First-principles data

PBE gives tetragonal C₂Fe₅GeMg₂ (P4/mbm, no. 127) a magnetic moment of 0.00 μB per atom.

TPSS gives monoclinic Ni₅Pt (P2/m, no. 10) (+2.25% uniaxial strain parallel to [010]) a magnetic moment of 0.61 μB per atom.

r²SCAN+rVV10 predicts that monoclinic Co₂FeTe₄ (C2/m, no. 12) (external pressure of 2.5 GPa) has a magnetic moment of 0.35 μB per atom.

PBE gives tetragonal CdFeMg₂O₄ (P4/mmm, no. 123) (external pressure of 5 GPa) a magnetic moment of 0.37 μB per atom.

PBE gives trigonal Ba₂S₆VZr (P-3m1, no. 164) ((11-20) plane strained biaxially by -1.5%) a magnetic moment of 0.04 μB per atom.

LDA predicts that rhombohedral NiPt (R-3m, no. 166) has a magnetic moment of 0.44 μB per atom. Experimentally, Ni0.5Pt0.5 (alloy, Fm-3m) has a saturation moment per atom of 0.22 μB (average moment per atom).

LDA gives an atomically thin sheet of Se₈VWZr₂ (remark: not the ground state; doubtful) a magnetic moment of 0.13 μB per atom.

PBEsol gives hexagonal CoInO₃ (P6₃/mmc, no. 194) a magnetic moment of 0.34 μB per atom.